DFT results

Mg$_6$GeO$_8$ in Fm$\bar{3}$m
functional: DFT (r2SCAN)
volume: 9.8 Å3/atom

Li-Ta-Ir-Al compound LiTaIrAl in F$\bar{4}$3m, (001) in-plane biaxial strain of +1.5%
functional: hybrid DFT (HSE06)
theoretical minimum direct energy gap: 1.930 eV

IrO$_2$ (iridium oxide) in P4$_2$/mnm, (110) in-plane biaxial strain of -1.2%
functional: PET-OMAD-S (machine-learned potential)
volume: 10.3 Å3/atom
experiment: unstrained IrO2 (P42/mnm): volume = 10.68 Å³/atom (diffraction)

Ba3SiSe4O in R3m
functional: MACE-MPA-0 (machine-learned potential)
volume: 31.5 Å3/atom